DFT results

At the PET-OMAD-S (machine-learned potential) level, orthorhombic InO$_4$P (space group Pnma) (-2.4% [010] uniaxial strain) shows an atomic volume of 12.3 A^3/atom. Experimentally, unstrained InO4P (Cmcm) has a volume of 11.75 Å³/atom (diffraction).